{"formula": "CsBiMo2O8", "sg": "P-3", "xc": "DFT (r2SCAN)", "energy above hull [meV/atom]": 29, "cohesive energy [eV/atom]": 5.11, "density [g/cm³]": 4.19, "formation energy with spin-orbit coupling [eV/atom]": -1.983}
{"formula": "MgSn2Bi", "sg": "P21/m", "xc": "r2SCAN+rVV10", "permittivity at 633 nm (ε1)": -23, "permittivity at 633 nm (ε2)": 33}
{"formula": "CsB3O5", "sg": "P212121", "xc": "DFT (r2SCAN)", "hole mass (along a) [m_e]": 9.0, "hole mass (along c) [m_e]": 12, "hole mass (along b) [m_e]": 14}
{"formula": "BaNiCuGe2", "sg": "I-4m2", "xc": "DFT (r2SCAN)", "mean Bader basin volume (Ba) [Å³]": 26.3, "mean Bader basin volume (Ni) [Å³]": 15.6, "mean Bader basin volume (Cu) [Å³]": 15.2, "mean Bader basin volume (Ge) [Å³]": 23.0}
{"formula": "MgRh6As4", "sg": "P-6m2", "xc": "DFT (r2SCAN)", "bulk modulus [GPa]": 191}
{"formula": "Li3BaMnN3", "sg": "R-3", "xc": "DFT (r2SCAN)", "magnetic moment [μB/atom]": 0.00}
{"formula": "NpCl4", "sg": "I41/amd", "xc": "r2SCAN+rVV10", "formation energy [eV/atom]": -2.18, "measured": "formation enthalpy = -992 kJ/mol (tetragonal, 298 K)"}
{"formula": "Ti2NbIr5", "sg": "Pbam", "xc": "DFT (r2SCAN)", "states at the Fermi level per eV per atom of its element (Ti 3d)": 0.46, "states at the Fermi level per eV per atom of its element (Nb 4d)": 0.75, "states at the Fermi level per eV per atom of its element (Ir 5d)": 0.36}
{"formula": "LaScPd2Sn2", "sg": "P-3m1", "xc": "DFT (r2SCAN)", "states at the Fermi level [per eV per atom]": 0.35}
{"formula": "K2AgPuCl6", "sg": "P21/c", "xc": "r2SCAN+U", "formation energy [eV/atom]": -2.02}
{"formula": "Rb3Pu3SnSe8", "sg": "R-3m", "xc": "r2SCAN+rVV10", "site moments (Pu) [μB]": 4.74, "site moments (Sn) [μB]": 0.03}
{"formula": "Sr2YNbO6", "sg": "C2/m", "xc": "DFT (r2SCAN)", "volume [Å³/atom]": 14.1, "measured": "Sr2YNbO6 (P21/c): volume = 14.05 Å³/atom (293 K, diffraction)"}
{"formula": "Ni9CuGe2", "sg": "P4/mmm", "xc": "DFT (r2SCAN)", "magnetic moment [μB/atom]": 0.25}
{"formula": "Na2FeCl4", "sg": "Pbam", "xc": "r2SCAN+U", "electron mass (along c) [m_e]": 26}
{"formula": "Ba4AgO", "sg": "Cmcm", "xc": "DFT (r2SCAN)", "magnetic moment [μB/atom]": 0.08}
{"formula": "Pd4GaAs", "sg": "Pnma", "xc": "DFT (r2SCAN)", "electrons per atom (filled shells, Pd 4d)": 9.2, "band centre from the Fermi level (filled shells, Pd 4d) [eV]": -3.16, "electrons per atom (filled shells, Ga 4s)": 1.2, "band centre from the Fermi level (filled shells, Ga 4s) [eV]": -7.02, "electrons per atom (filled shells, Ga 4p)": 2.1, "band centre from the Fermi level (filled shells, Ga 4p) [eV]": -3.60}
{"formula": "Sc3Hf4NbN8", "sg": "R-3m", "xc": "DFT (r2SCAN)", "colour CIELAB (L*)": 89, "colour CIELAB (a*)": -6, "colour CIELAB (b*)": 43, "colour CIELAB (C*)": 43}
{"formula": "BaAg6Cl12", "sg": "R-3", "xc": "r2SCAN+rVV10", "mean Bader basin volume (Ag) [Å³]": 17.7, "mean Bader basin volume (Ba) [Å³]": 28.1, "mean Bader basin volume (Cl) [Å³]": 26.1}
{"formula": "SrPdSb", "sg": "I41md", "xc": "r2SCAN+rVV10", "interband ε2 (3 eV)": 8.3, "interband ε2 (5 eV)": 5.9}
{"formula": "Fe7Ni", "sg": "Im-3m", "xc": "DFT (r2SCAN)", "mean Bader basin volume (Fe) [Å³]": 11.5, "mean Bader basin volume (Ni) [Å³]": 12.5}
{"formula": "Ca2Cr(PO4)2·2H2O", "sg": "P-1", "xc": "r2SCAN+U", "electron effective mass [m_e]": 23.00}
{"formula": "ZrTaFe", "sg": "Imma", "xc": "DFT (r2SCAN)", "electrons per atom (filled shells, Zr 4d)": 3.1, "band centre from the Fermi level (filled shells, Zr 4d) [eV]": -1.75, "electrons per atom (filled shells, Ta 5d)": 4.2, "band centre from the Fermi level (filled shells, Ta 5d) [eV]": -2.07, "electrons per atom (filled shells, Fe 3d)": 6.7, "band centre from the Fermi level (filled shells, Fe 3d) [eV]": -2.40}
{"formula": "Cs2SbF5", "sg": "Cmcm", "xc": "hybrid DFT (HSE06)", "calculated least direct gap [eV]": 6.23, "calculated band gap with spin-orbit coupling [eV]": 6.14, "calculated least direct gap with spin-orbit coupling [eV]": 6.21}
{"formula": "Li2Mg3F8", "sg": "Cmce", "xc": "DFT (r2SCAN)", "formation energy [eV/atom]": -3.58}
{"formula": "Rb2VCl5", "sg": "Fmm2", "xc": "r2SCAN+U+rVV10", "mean Bader basin volume (Rb) [Å³]": 28.1, "mean Bader basin volume (V) [Å³]": 10.4, "mean Bader basin volume (Cl) [Å³]": 32.5}
{"formula": "Ta2RhSi2", "sg": "C2/m", "xc": "DFT (r2SCAN)", "reflectance (450 nm) [%]": 48, "reflectance (550 nm) [%]": 52, "reflectance (633 nm) [%]": 53, "reflectance (650 nm) [%]": 53}
{"formula": "Y4PdZn3", "sg": "P4/mmm", "xc": "DFT (r2SCAN)", "formation energy [eV/atom]": -0.52}
{"formula": "SrPbF4", "sg": "P4/mmm", "xc": "DFT (r2SCAN)", "volume [Å³/atom]": 16.7}
{"formula": "Ti2MnPt2CuGa2", "sg": "P-4m2", "xc": "DFT (r2SCAN)", "largest spin moment within a sphere [μB]": 3.53}
{"formula": "RbVSbI6", "sg": "P312", "xc": "r2SCAN+U+rVV10", "mean Bader basin volume (Rb) [Å³]": 30.2, "mean Bader basin volume (V) [Å³]": 13.5, "mean Bader basin volume (Sb) [Å³]": 23.2, "mean Bader basin volume (I) [Å³]": 51.6}
{"formula": "RbInAl2Br8", "sg": "R-3", "xc": "hybrid DFT (HSE06)", "calculated band gap [eV]": 4.40}
{"formula": "RbCuZrTe2S", "sg": "Cmcm", "xc": "r2SCAN+rVV10", "electrons per atom (filled shells, Te 5s)": 1.8, "band centre from the Fermi level (filled shells, Te 5s) [eV]": -11.32, "electrons per atom (filled shells, Te 5p)": 4.7, "band centre from the Fermi level (filled shells, Te 5p) [eV]": -2.81, "electrons per atom (filled shells, S 3p)": 4.9, "band centre from the Fermi level (filled shells, S 3p) [eV]": -3.95}